Computed values

Calculations on BeGa2Te2 [P-4m2] with r²SCAN+rVV10 yield a net spin moment of 0.00 μ_B/atom.
Calculations on Ti<sub>5</sub>Si<sub>3</sub> (pentatitanium trisilicide) [I4/mcm, tetragonal] with r2SCAN meta-GGA yield a bulk modulus of 150 GPa. In experiments on Ti5Si3 (P63/mcm), the bulk modulus is 140 GPa (single crystal, Hill average of elastic constants measured by resonance).